First-principles data

Q: What does HSE06 give for SrLaCu$_{2}$Sb$_{2}$ in P$\bar{3}$m1, #164?
A: The electronic DOS in a window of about ±0.2 eV centered on the Fermi energy is 0.305 states/eV per atom.

Q: What does HISS give for Ca$_{3}$Zn$_{2}$Ge$_{4}$ (010) in C2/m, #12 (t$_{film}$ = 6.3 Å)?
A: The electronic DOS in a window of about ±0.2 eV centered on the Fermi energy is 0.386 states/eV per atom.

Task: estimate the LDA result for Pt$_{4}$AgZn$_{5}$ in P4/mmm, #123.
Answer: electronic DOS in a window of about ±0.2 eV centered on the Fermi energy 0.232 states/eV per atom

Q: What does BEEF-vdW give for Ni3Cu2Ga in Cmmm?
A: The electronic DOS in a window of about ±0.2 eV centered on the Fermi energy is 0.542 states/eV per atom.

Q: What does HSE06 give for CaIrGaAl (11$\bar{2}$0) in R3m, #160 (t$_{film}$ = 12.8 Å)?
A: The electronic DOS in a window of about ±0.2 eV centered on the Fermi energy is 0.334 states/eV per atom.

Q: What does LDA give for PtNiAgAl$_{3}$ (11$\bar{2}$0) in P3m1, #156 (t$_{film}$ = 8.6 Å)?
A: The electronic DOS in a window of about ±0.2 eV centered on the Fermi energy is 0.420 states/eV per atom.

Task: estimate the HSE12s result for Y$_{3}$Si (010) in Pnma, #62 (t$_{film}$ = 4.5 Å).
Answer: electronic DOS in a window of about ±0.2 eV centered on the Fermi energy 1.242 states/eV per atom

Q: What does PBEsol give for CaCo$_{2}$Si$_{2}$N (100) in I4/mmm, #139 (t$_{film}$ = 7.4 Å)?
A: The electronic DOS in a window of about ±0.2 eV centered on the Fermi energy is 0.737 states/eV per atom.

In experiments on CoPt (P4/mmm), the ordered moment is 1.7 μB (powder, for Co, neutron diffraction).
Q: What does LDA give for CoPt in I4$_{1}$/amd, #141?
A: The electronic DOS in a window of about ±0.2 eV centered on the Fermi energy is 1.248 states/eV per atom, the mean Fermi velocity ⟨v$_{F}$⟩ is 3.037 10⁵ m/s, the spin polarisation near the Fermi level is -45.12 % and the highest spin moment of any atom is 1.693 μB.

Q: What does LDA give for Fe$_{2}$Co$_{3}$Ga (10$\bar{1}$0) in P$\bar{3}$m1, #164 (t$_{film}$ = 10.3 Å)?
A: The electronic DOS in a window of about ±0.2 eV centered on the Fermi energy is 0.702 states/eV per atom, the spin polarisation near the Fermi level is -40.62 % and the highest spin moment of any atom is 2.916 μB.

Q: What does r2SCAN give for Hf$_{2}$ZrO (110) in Pnna, #52 (t$_{film}$ = 9.4 Å)?
A: The electronic DOS in a window of about ±0.2 eV centered on the Fermi energy is 0.777 states/eV per atom.

Task: estimate the HSE06 result for a (001) film of RhSb (thickness ≈ 10 Å, As substituted for the outermost Sb) (remark: doubtful).
Answer: electronic DOS in a window of about ±0.2 eV centered on the Fermi energy 0.350 states/eV per atom